Simulation summary

ScRuCo<sub>2</sub>C in P4/mmm, biaxial ε<sub>∥</sub> = +1%, (001) plane by HSE06 -> calculated band gap 0.00 eV
Rb<sub>2</sub>Ag<sub>2</sub>ThS<sub>4</sub> in C2/m, at the lattice parameters of K<sub>2</sub>Ag<sub>2</sub>ThS<sub>4</sub> by r2SCAN+D4 -> calculated band gap 1.87 eV
GaAlN<sub>2</sub> in P3m1, biaxial ε<sub>∥</sub> = +2.4%, (10-10) plane by GLLB-SC -> calculated band gap 3.98 eV
Be<sub>3</sub>ZnS<sub>2</sub>Se<sub>2</sub> in R3m, -4.5% biaxial (0001) strain at constant perpendicular cell length by WC -> calculated band gap 0.97 eV
BeO in P42/mnm, +1% uniaxial strain along [001], other dimensions held by HSE06 -> calculated band gap 8.99 eV [measured: unstrained BeO (P63mc): band gap = 10.6 eV]
lanthanum oxyselenide (La<sub>2</sub>O<sub>2</sub>Se) in P-3m1, at 1 GPa by HSE06 -> calculated band gap 3.40 eV
rhombohedral potassium metaniobate in R3m, +0.5% uniaxial strain parallel to [1-100] by DSH (remark: doubtful: the cells may differ in a second way, such as a distortion that only some of them made, so their differences needn't come from the stated change) -> calculated band gap 4.64 eV
ScAuCu in Cmcm, at the lattice parameters of ScNiCu by BLYP -> calculated band gap 0.00 eV
LaMo2Ge2C in P4/mmm by vdW-DF3-opt2 -> calculated band gap 0.00 eV
C54 RuAl<sub>2</sub>, +0.75% uniaxial strain parallel to [010] by GW (G0W0@HSE06) -> calculated band gap 1.11 eV [measured: unstrained RuAl2 (Fddd): band gap = 0.3 eV (polycrystal, 95% dense, Arrhenius fit of resistivity above 500 K)]
Hf<sub>4</sub>TaW<sub>3</sub>Si<sub>4</sub> in I-42m, biaxial ε<sub>∥</sub> = -0.75%, (001) plane by r2SCAN -> calculated band gap 0.00 eV
CdIn2SnN4 in I-42m by HSEsol -> calculated band gap 0.60 eV